Simulation summary

Bi4Cu27Pb2Sn24 [C2/m, monoclinic] by DFT-r2SCAN => calculated Eg 0.00 eV
BeHgTe4Zn2 [I-42m, tetragonal] by G0W0 with spin-orbit coupling => calculated Eg 1.98 eV
BiCuMo6O24Sc2 [P21, monoclinic] by DFT-HSE06 => calculated Eg 2.31 eV
Mn3NaO12Ta2Ti2 [P-1, triclinic] by DFT-r2SCAN => calculated Eg 0.00 eV
Ba26NO26Tm [Imm2, orthorhombic] by r2SCAN0 (remark: 4f levels left out) => calculated Eg 2.73 eV
As4Os3S2 [P21/c, monoclinic] by DFT-HSE06 => calculated Eg 0.00 eV
H3La2N [I-42d, tetragonal] by DFT-HSE06 => calculated Eg 2.68 eV
IOSc [P4/m, tetragonal] by DFT-HSE06 => calculated Eg 3.39 eV
Cu2Se [P4212, tetragonal] by DFT-r2SCAN => calculated Eg 0.00 eV; vs expt.: Cu2Se (fluorite, Fm-3m): band gap = 1.2 eV (300 K, direct, uncertain)
AsCsIn2Se2 [P-4m2, tetragonal] by G0W0 with spin-orbit coupling => calculated Eg 1.69 eV
Ca9O18Si4 [P21/c, monoclinic] by DFT-HSE06 => calculated Eg 4.17 eV
Ga2S3 [R-3m, rhombohedral] by DFT-HSE06 => calculated Eg 1.01 eV; vs expt.: Ga2S3 (Cc): band gap = 3.4 eV
C41Si39 [P-42m, tetragonal] by DD-r2SCANH => calculated Eg 2.42 eV
CaSn2O3 [Pnma] by DFT-HSE06 => calculated Eg 2.11 eV
ClF47N8O16P8 [Amm2, orthorhombic] by HSE06+D3 => calculated Eg 3.53 eV
GeSe3Ti [Fddd, orthorhombic] by r2SCAN+rVV10 => calculated Eg 0.45 eV
Be2Pd3Pr [C2/m, monoclinic] by DFT-r2SCAN (remark: 4f levels left out) => calculated Eg 0.00 eV
O12P4Sb [P-1, triclinic] by DFT-HSE06 => calculated Eg 3.35 eV
Al4B4O14SnSr [P-1, triclinic] by DFT-HSE06 => calculated Eg 5.47 eV
defect chalcopyrite Al2CdSe4 [I-4, tetragonal] by DFT-HSE06 => calculated Eg 3.09 eV; vs expt.: band gap = 3.08 eV (13 K, optical energy gap)
O14Re2Ti5 [P21/c, monoclinic] by DFT-HSE06 => calculated Eg 1.61 eV
LiS2Y [R-3m, rhombohedral] by DD-r2SCANH with spin-orbit coupling => calculated Eg 3.41 eV
Ir15La16O48Tl [P-1, triclinic] by r2SCANh => calculated Eg 1.94 eV
Ag2F6SSc2 [Fd-3m, cubic] by DFT-HSE06 => calculated Eg 3.36 eV